{"formula": "TiCrIrZn", "sg": "F-43m", "case": "-1% uniaxial strain along [001]", "xc": "GGA-PBEsol", "net magnetization [μB/atom]": 0.73}
{"formula": "Co4 P1 Si3 Y2", "sg": "No. 99", "xc": "PET-OMat-S (machine-learned potential)", "enthalpy of formation [eV per atom]": -0.90}
{"formula": "Hg4 S2 Se4 Sn1 Zn1", "sg": "No. 8", "xc": "HSE", "average Sn-site bond length (4 nearest neighbors) [Å]": 2.805}
{"formula": "tungsten tin carbide (WSn4C5)", "sg": "No. 156", "xc": "PET-OMat-S (machine-learned potential)", "volume per atom [Å3/atom]": 15.7}
{"formula": "dysprosium cobalt boride (DyCo3B2)", "sg": "No. 191", "xc": "GGA-PBEsol", "enthalpy of formation [eV per atom]": -0.56}
{"formula": "Cu5Co7 intermetallic", "sg": "No. 156", "case": "at the lattice parameters of Rh5Co7", "xc": "PBEsol+DMFT", "maximum long-time d-shell magnetic moment in the paramagnetic phase [μ_B]": 1.303, "maximum instantaneous local moment of a d shell [μ_B]": 1.772, "QP mass enhancement": 3.018}
{"formula": "Al2 Cu2 Pd2 Ti1 Zr1", "sg": "No. 115", "case": "uniaxially strained by +2.25% along [001]", "xc": "r²SCAN", "volume per atom [Å3/atom]": 15.1}
{"formula": "TiCl2", "sg": "Fmm2", "case": "+1% biaxial strain in the (010) plane", "xc": "DD-RSH-CAM", "calculated band-gap energy [eV]": 1.28}
{"formula": "CoCu5 intermetallic", "sg": "No. 10", "xc": "HSE", "remark": "doubtful: it includes the strain energy of another functional's geometry", "enthalpy of formation [eV per atom]": 0.06}
{"formula": "Mg2Co2Pb", "sg": "P4/mbm", "xc": "GGA-PBEsol", "S-wave velocity of the polycrystalline material [km/s]": 2.102, "θD from elastic constants [K]": 273.4}
{"formula": "TiS3", "sg": "P21/m", "case": "+5.4% shear strain between [100] and [010]", "xc": "LC-ωPBE", "calculated smallest valence-to-conduction band gap at the same k-point [eV]": 5.662, "experimental value": "unstrained TiS3 (P21/m): band gap = 1.3 eV"}
{"formula": "IrTeBr", "sg": "P3m1", "xc": "HSE", "calculated smallest valence-to-conduction band gap at the same k-point [eV]": 2.272}
{"formula": "indium aluminum phosphide (In5AlP6)", "sg": "No. 6", "case": "(010) plane strained biaxially by +1.5%", "xc": "HSE", "average electron effective mass [mₑ]": 0.10}
{"formula": "GeC", "sg": "P3m1", "case": "at 2 GPa", "xc": "GGA-PBEsol", "volume per atom [Å3/atom]": 11.8}
{"formula": "S2 Sc2 Se1", "sg": "No. 166", "xc": "HSE06+D3(BJ)", "calculated band-gap energy [eV]": 2.55}
{"formula": "beryllium zinc selenide (BeZn3Se4)", "sg": "No. 121", "xc": "PET-MAD-S 1.6 (machine-learned potential)", "enthalpy of formation [eV per atom]": -0.89}
{"formula": "copper bismuth oxide (Cu2Bi2O7)", "sg": "No. 12", "xc": "r²SCAN", "589 nm reflectivity [%]": 27.65, "RI at 589 nm": 2.547, "optical extinction coefficient at a wavelength of 589 nm": 1.225, "RI at 193 nm": 1.775, "optical extinction coefficient at a wavelength of 193 nm": 0.603}
{"formula": "barium indium oxide (Ba2In2O5)", "sg": "No. 46", "case": "[010] axis strained by +2%, remaining dimensions unchanged", "xc": "r²SCAN+D3(BJ)", "average electron effective mass [mₑ]": 0.27}
{"formula": "Y4ZnPdAu2Al8", "sg": "Cm", "xc": "r²SCAN", "electronic density of states near the Fermi level (within about 0.4 eV) [states/eV per atom]": 0.335}
{"formula": "vanadium zirconium sulfide (V4ZrS10)", "sg": "No. 164", "case": "at the lattice parameters of Hf4ZrS10", "xc": "PBEsol+DMFT", "maximum long-time d-shell magnetic moment in the paramagnetic phase [μ_B]": 1.105, "maximum instantaneous local moment of a d shell [μ_B]": 1.957, "QP mass enhancement": 2.077}
{"formula": "YLuBi2", "sg": "P4/mmm", "xc": "LDA", "enthalpy of formation [eV per atom]": -0.89}
{"formula": "indium gallium nitride (In4GaN5)", "sg": "No. 82", "xc": "r²SCAN", "remark": "doubtful: two programs disagree under PBEsol", "enthalpy of formation [eV per atom]": -0.18}
{"formula": "orthorhombic MgSiN2", "sg": "No. 33", "xc": "GGA-PBEsol", "calculated band-gap energy [eV]": 4.06, "experimental value": "band gap = 5.6 eV (wurtzite-type superstructure, orthorhombic, powder, X-ray absorption and emission spectroscopy)"}
{"formula": "MnCo3 intermetallic", "sg": "No. 187", "case": "at the lattice parameters of WCo3", "xc": "HSE12s", "calculated band-gap energy [eV]": 0.00}
{"formula": "Ru2AgCu3", "sg": "Amm2", "xc": "AM05", "volume per atom [Å3/atom]": 13.1}
{"formula": "magnesium lanthanum silver silicide (MgLaAgSi2)", "sg": "No. 119", "xc": "r²SCAN", "volume per atom [Å3/atom]": 20.4}
{"formula": "Fe3Au8 intermetallic", "sg": "No. 12", "xc": "GGA-PBEsol", "volume per atom [Å3/atom]": 15.7}
{"formula": "As4 Ga4 N1 Sb1", "sg": "No. 160", "xc": "WC", "electronic density of states near the Fermi level (within about 0.2 eV) [states/eV per atom]": 0.028}
{"formula": "Br4 C4 S3", "sg": "No. 2", "case": "ε_biax = +1.5% in the (010) plane, all other strains zero", "xc": "r²SCAN+D3(BJ)", "calculated band-gap energy [eV]": 1.54}
{"formula": "S1 Se2", "sg": "No. 1", "xc": "LDA", "remark": "doubtful", "directional harmonic mean hole mass ⟨1/mh*⟩⁻¹ [mₑ]": 2.007}
{"formula": "Sn2CdZnSe4", "sg": "I-42m", "xc": "vdW-DF2", "volume per atom [Å3/atom]": 35.0}
{"formula": "C18H10Cl2O2Te2", "sg": "No. 2", "xc": "MACE-MPA-0+D3(BJ) (machine-learned potential)", "volume per atom [Å3/atom]": 12.6}